{"formula": "LuH2Cl", "sg": "No. 191", "xc": "PBE", "incompressibility [GPa]": 61}
{"formula": "ordered InTe0.5Se0.5", "sg": "No. 156", "xc": "MACE-MPA-0+D3(BJ) (machine-learned potential)", "incompressibility [GPa]": 22}
{"formula": "delta-titanium(III) nitride", "xc": "r2SCAN", "incompressibility [GPa]": 295, "measured": "bulk modulus 318 GPa (rock-salt)"}
{"formula": "ordered Zn0.75Hg0.25S0.25Te0.75", "sg": "No. 25", "xc": "PBEsol", "incompressibility [GPa]": 52}
{"formula": "CrFeZnTl intermetallic", "sg": "No. 99", "xc": "SevenNet-0 (machine-learned potential)", "remark": "not the ground state", "incompressibility [GPa]": 98}
{"formula": "nickelous oxide (NiO)", "sg": "No. 166", "xc": "rigid-ion Morse (force field)", "incompressibility [GPa]": 193, "measured": "bulk modulus 203 GPa (powder, synchrotron x-ray diffraction to 8 GPa)"}
{"formula": "cesium hexafluorostannate(IV) (Cs2SnF6)", "sg": "No. 225", "xc": "PBEsol", "incompressibility [GPa]": 20}
{"formula": "HfTi3Ge2Si6", "sg": "P2", "xc": "MACE-MPA-0 (machine-learned potential)", "incompressibility [GPa]": 149}